Computed values

Task: estimate the r²SCAN+U result for TlBa₂CuHgO₅ [I4mm].
Answer: heat of formation -1.6 eV/atom

Q: What does r2SCAN meta-GGA give for Tl3MnSc3S8 [R-3m]?
A: The shortest Mn–S bond length is 2.41 angstrom, the shortest Sc–S bond length is 2.57 angstrom and the shortest Tl–S bond length is 3.18 angstrom.

Task: estimate the r²SCAN+rVV10 result for SrAgSBr [R3̄m].
Answer: electric field gradient (EFG) Vzz at silver nuclei -0.52 ×10²¹ V/m², asymmetry parameter η of the Ag EFG tensor 0.00, electric field gradient (EFG) Vzz at strontium nuclei 1.08 ×10²¹ V/m², asymmetry parameter η of the Sr EFG tensor 0.00, magnitude of e²qQ/h at the Sr site 7.94 MHz and frequency of the uppermost Sr NQR line 1.32 MHz

Task: estimate the r²SCAN+rVV10 result for SrGeS3 [C2/m].
Answer: ⟨V_Bader⟩(Sr) 19.6 Å3, ⟨V_Bader⟩(Ge) 12.7 Å3 and ⟨V_Bader⟩(S) 29.3 Å3

Task: estimate the r2SCAN meta-GGA result for BaAg₄Sn₆ [P6̄m2].
Answer: mean net atomic charge of Ba from Bader analysis 1.28 e, mean net atomic charge of Ag from Bader analysis -0.38 e and mean net atomic charge of Sn from Bader analysis 0.04 e

Task: estimate the r²SCAN+rVV10 shifted to the HSE06 gap result for Sb₂AsS₂ [C2/m].
Answer: na(589 nm) 3.68, index of refraction at 589 nm for light polarized perpendicular to the ab-plane 4.48 and refractive index at 589 nm for light polarized along b 4.83

Q: What does r²SCAN+U+rVV10 give for CuPtCl₄ [C2/c]?
A: The electric field gradient (EFG) Vzz at copper nuclei is 16.5 ×10²¹ V/m², the asymmetry parameter η of the Cu EFG tensor is 0.01, the magnitude of e²qQ/h at the Cu site is 87.5 MHz and the frequency of the uppermost Cu NQR line is 43.8 MHz.

Measurements on Cd0.25Zn0.75S (alloy, P63mc) find a band gap of 3.2 eV (film, optical absorption).
Q: What does GW (G0W0 from r²SCAN) give for ordered Cd₀.₂₅Zn₀.₇₅S [P4̄3m]?
A: The computed band gap Eg is 3.2 eV.